Calculated properties

Within hybrid DFT (HSE06), F2 O2 Sr2 (C2/m) is found to have a calculated VBM–CBM gap of 5.18 eV.

As16S17 (P1) was studied in r2SCAN+rVV10, where its calculated VBM–CBM gap equals 1.98 eV.

Within DFT (r2SCAN), S1 Ta1 Te1 (P2$_{1}$/m) is found to have a calculated VBM–CBM gap of 0.00 eV.

In16 O40 Sn1 Sr15 (P1) (start: r²SCAN) was studied in GW (G0W0 from r2SCAN), where its calculated VBM–CBM gap equals 2.79 eV.

Ag2 Hg1 S2 Se2 Si1 (C2) was studied in DD-r2SCANH with spin-orbit coupling, where its calculated VBM–CBM gap equals 1.38 eV.

Within hybrid DFT (HSE06), Cs1 In1 P2 S7 (C2) is found to have a calculated VBM–CBM gap of 3.24 eV.

Within DD-RSH-CAM with spin-orbit coupling, As4 Se8 Si1 (F$\bar{4}$3m) is found to have a calculated VBM–CBM gap of 0.96 eV.

silver aluminate (P6$_{3}$/mmc) was studied in hybrid DFT (HSE06), where its calculated VBM–CBM gap equals 2.84 eV. Experiment gives AgAlO2 (β, cristobalite type) a band gap of 2.95 eV.

Within G0W0 with spin-orbit coupling, MgCd3Te4 (P-43m) is found to have a calculated VBM–CBM gap of 2.06 eV.

Ga3 In1 Se4 (P6$_{3}$mc) was studied in DD-r2SCANH with spin-orbit coupling, where its calculated VBM–CBM gap equals 1.85 eV.

Within r2SCANh, Al8 In23 P32 Sc1 (P$\bar{4}$2m) is found to have a calculated VBM–CBM gap of 2.31 eV.

As1 Cl5 Cs2 (I4mm) was studied in hybrid DFT (HSE06), where its calculated VBM–CBM gap equals 4.07 eV.

Ba2 O3 Pd1 (Immm) was studied in G0W0 with spin-orbit coupling, where its calculated VBM–CBM gap equals 1.77 eV.

inverse perovskite Sr$_{3}$GeO (Pnma) was studied in G0W0 with spin-orbit coupling, where its calculated VBM–CBM gap equals 0.96 eV.

K2 N2 O5 (P1) was studied in evGW0, where its calculated VBM–CBM gap equals 7.71 eV.

Within hybrid DFT (HSE06), CuAu-ordered copper gallium sulfide (P$\bar{4}$m2) is found to have a calculated VBM–CBM gap of 1.74 eV. As measured, CuGaS2 (chalcopyrite, I-42d) has a band gap of 2.4 eV (300 K).

Within an optimally tuned hybrid with spin-orbit coupling, Cu2HgSiS4 (Pmn21) is found to have a calculated VBM–CBM gap of 1.86 eV.

Y2Zr2O7 (Fd-3m) (start: r²SCAN) was studied in GW (G0W0 from r2SCAN), where its calculated VBM–CBM gap equals 4.94 eV.

SnTaNbO6 (Cm) was studied in hybrid DFT (HSE06), where its calculated VBM–CBM gap equals 3.11 eV.

Within hybrid DFT (HSE06), As3 Ga5 Te3 (Cm) is found to have a calculated VBM–CBM gap of 0.94 eV.

Mg1 P1 S1 Se2 (C2/m) was studied in r2SCAN+rVV10, where its calculated VBM–CBM gap equals 2.53 eV.

Within GW (G0W0 from r2SCAN), Be2 Mg1 Te3 (Cc) (start: r²SCAN) is found to have a calculated VBM–CBM gap of 3.37 eV.

PbFCl-type barium fluorochloride was studied in G0W0 with spin-orbit coupling, where its calculated VBM–CBM gap equals 8.54 eV.

Within hybrid DFT (HSE06), In3 P1 S3 (P3m1) is found to have a calculated VBM–CBM gap of 1.42 eV.

Within hybrid DFT (HSE06), As2 Sr1 Zn2 (Pnma) is found to have a calculated VBM–CBM gap of 1.11 eV.

Cu3 Nb1 Se2 Te2 (Cmm2) was studied in HSE06+D3, where its calculated VBM–CBM gap equals 1.56 eV.

Within hybrid DFT (HSE06), calcite-type aluminum orthoborate is found to have a calculated VBM–CBM gap of 7.94 eV.

Within hybrid DFT (HSE06), aluminum hydride (Pnnm) is found to have a calculated VBM–CBM gap of 4.38 eV. When AlH3 (R-3c) is measured, the optical gap is 3.72 eV (powder, UV-vis diffuse reflectance absorption edge).

Within hybrid DFT (HSE06), lithium thiogermanate (Pnma) is found to have a calculated VBM–CBM gap of 3.61 eV. In the lab, it shows a band gap of 4.13 eV (orthorhombic).

Within hybrid DFT (HSE06), lithium triniobate (P2$_{1}$/c) is found to have a calculated VBM–CBM gap of 4.64 eV. In experiments on it, the band gap is 3.76 eV (powder, diffuse reflectance).

LiSrP (P63/mmc) was studied in DD-r2SCANH with spin-orbit coupling, where its calculated VBM–CBM gap equals 2.42 eV.

Within r2SCAN+rVV10, post-perovskite alumina is found to have a calculated VBM–CBM gap of 5.60 eV. In experiments on Al2O3 (R-3c), the band gap is 9.57 eV (at an unstated temperature, by vacuum ultraviolet spectroscopy).